formula, space group, case, functional, theoretical lowest direct bandgap [eV], expt.
CaMgTe₂, "R3̄m, No. 166", biaxially strained by -1.2% in the (0001) plane, PBEsol, 2.415, -
BaCu₂O₂, "I4₁/amd, No. 141", -, HSE06, 2.578, -
Al₃As₄In, "P4̄3m, No. 215", under uniaxial strain of -0.8% in the [001] direction, DD-r2SCANH, 2.246, -
MgZnO2, Pmmn, +0.75% biaxial strain in the (100) plane, B1WC, 4.362, "MgZnO2 (alloy, P63mc): band gap = 4.5 eV (film)"
NNbO₂Sr, "P4mm, No. 99", "+4.5% shear, axes [100] and [001]", HSEsol, 3.304, "unstrained NNbO2Sr (perovskite, I4/mcm): band gap = 1.8 eV (powder, UV-vis diffuse reflectance spectroscopy)"
STeZn₂, "P3m1, No. 156", under uniaxial strain of -1.5% in the [0001] direction, r2SCAN, 0.786, -
BeHgS₃Zn, "Imm2, No. 44", biaxially strained by +1.5% in the (100) plane, HSE06, 2.206, -
lanthanum indium oxide, "P6₃/mmc, No. 194", under uniaxial strain of -3% in the [112̄0] direction, r2SCAN+SOC, 2.962, -
Br₃Hg₃N, "Pm, No. 6", -, HSE06, 1.262, -
Cs₂MgSe₆Y₂Zn, "Amm2, No. 38", -, r2SCAN0, 4.351, -
AsB₂Sb, "P4̄m2, No. 115", -, HSE06, 1.482, -
AlAs₃Ga₂, "P3m1, No. 156", -, LDA, 0.615, -